Calculated properties

ZrHfY2O7 (Cm, No. 8)
functional: MACE-MPA-0 (machine-learned potential)
lowest q = 0 optical phonon frequency ν_opt (minus sign if imaginary): -32.89 cm⁻¹

ZnTa2O6 (P42/mnm), -0.8% uniaxial strain along [110]
functional: PBE
theoretical E_g (direct): 2.818 eV
expt.: unstrained ZnTa2O6 (Pbcn): band gap 4.36 eV

TiOF2 (P4/mmm), at 1.5 GPa
functional: HSE06
theoretical E_g (direct): 3.829 eV

SrGe2SiS5 (Cm, No. 8)
functional: PBE
directional harmonic mean hole mass ⟨1/m_h*⟩⁻¹: 0.699 mₑ

CoCl2 (C2/m, No. 12), with the lattice vectors of MnCl2
functional: r²SCAN0
net magnetization: 0.00 Bohr magnetons per atom

ReW3V4Zr4 (C2/m, No. 12)
functional: revPBE
theoretical E_g: 0.00 eV

B82 InNi2
functional: PBE
volume: 14.1 Å³ per atom
expt.: volume 13.56 Å³/atom (diffraction)

ZnTa3 (Pmm2, No. 25)
functional: r2SCAN
mean density of states in a window of roughly ±0.2 eV centred on E_F: 0.823 states/eV per atom
avg. Fermi velocity v_F: 3.166 10⁵ m/s

CuSr2B2O6 (R-3m, No. 166), at 12 GPa
functional: PW91
net magnetization: 0.09 Bohr magnetons per atom

Zn2SeTe (P3m1), -0.5% biaxial strain in the (11-20) plane
functional: PBEsol
remark: without LO-TO splitting
highest phonon wavenumber at q = 0 (without LO–TO splitting): 217 cm⁻¹

tetragonal CsO2
functional: r2SCAN
mean density of states in a window of roughly ±0.2 eV centred on E_F: 2.251 states/eV per atom
avg. Fermi velocity v_F: 0.830 10⁵ m/s

MnFe2Pd3 (P4/mmm)
functional: PBE
mean density of states in a window of roughly ±0.2 eV centred on E_F: 0.725 states/eV per atom
near-E_F spin polarization: -61.10 %
highest spin moment of any atom: 3.800 Bohr magnetons

SrF2 (Pnma, No. 62)
functional: PBEsol
mass per unit volume: 4.802 g cm⁻³
average nearest-neighbour interatomic distance: 2.447 Å
lattice constant a: 6.251 Å
unit cell dimension b: 3.768 Å
unit-cell parameter c: 7.378 Å
average distance from the Sr site to its 7 nearest neighbors: 2.484 Å
expt.: SrF2 (phase not stated): density 4.319 g/cm³ (80 K)

NiCoFe2 (Cm, No. 8), at 5 GPa
functional: LDA
net magnetization: 1.80 Bohr magnetons per atom

GaInS3 (R-3, No. 148)
functional: PBE
volume: 20.7 Å³ per atom

Mg8S7Se (P3m1)
functional: PBE
remark: doubtful: it includes the strain energy of another functional's geometry
E_f: -1.39 eV atom⁻¹

Sn3Mg5Cs2 (I4/mmm, No. 139)
functional: PET-OMAD-S (machine-learned potential)
lowest q = 0 optical phonon frequency ν_opt (minus sign if imaginary): -31.32 cm⁻¹

CuAu-ordered Ga2AsSb (P-4m2)
functional: PW91
volume: 27.3 Å³ per atom

wurtzite AlSb
functional: GW (G0W0@PBE)
theoretical E_g: 1.68 eV
expt.: AlSb (F-43m): band gap 1.63 eV (300 K)

InTaScC (P6_3mc, No. 186), -0.8% (0001) biaxial strain
functional: PET-OMAD-S (machine-learned potential)
volume: 16.1 Å³ per atom

ordered InSe0.75S0.25 (P-3m1, No. 164), P-3m1 configuration, 0% heteroatomic pairs
functional: r²SCAN+D3(BJ)
volume: 28.8 Å³ per atom

Al5GaN6 (P31m)
functional: optB88-vdW
conduction-band effective mass: 0.30 mₑ

cubic perovskite SnPbO3 (Pm-3m, No. 221), with the lattice vectors of BaSnO3
functional: r2SCAN
average nearest-neighbour interatomic distance: 2.239 Å
average distance from the Pb site to its 12 nearest neighbors: 2.924 Å

MgGeAs2 (Pna2_1, No. 33)
functional: PET-OMat-S (machine-learned potential)
E_f: -0.26 eV atom⁻¹

AgAu3Pd4 (C2/m, No. 12), -1.5% (100) biaxial strain
functional: MACE-MPA-0 (machine-learned potential)
volume: 16.4 Å³ per atom

TiZrPb2O6 (Pmm2, No. 25)
functional: MACE-MPA-0+D3(BJ) (machine-learned potential)
volume: 14.0 Å³ per atom

Al5CuMoW (P4/mmm, No. 123), -1.6% (001) biaxial strain
functional: PBEsol
remark: doubtful
mean density of states in a window of roughly ±0.2 eV centred on E_F: 0.128 states/eV per atom

HfMoN2 (P3m1)
functional: MACE-MPA-0 (machine-learned potential)
bulk elastic modulus: 317 GPa

NaFeNb2O6 (P4/mmm)
functional: PET-OMat-S (machine-learned potential)
volume: 12.9 Å³ per atom

rhombohedral Al4C3 (R-3m, No. 166)
functional: PET-OMat-S+D3(BJ) (machine-learned potential)
volume: 11.4 Å³ per atom
expt.: volume 11.42 Å³/atom (diffraction)

Zr4CAs4 (I4/mmm, No. 139), at 6 GPa
functional: PBEsol
volume strain ε_V: -6.320 %

CsInNb2O7 (P4/mmm)
functional: MACE-MPA-0 (machine-learned potential)
E_f: -2.24 eV atom⁻¹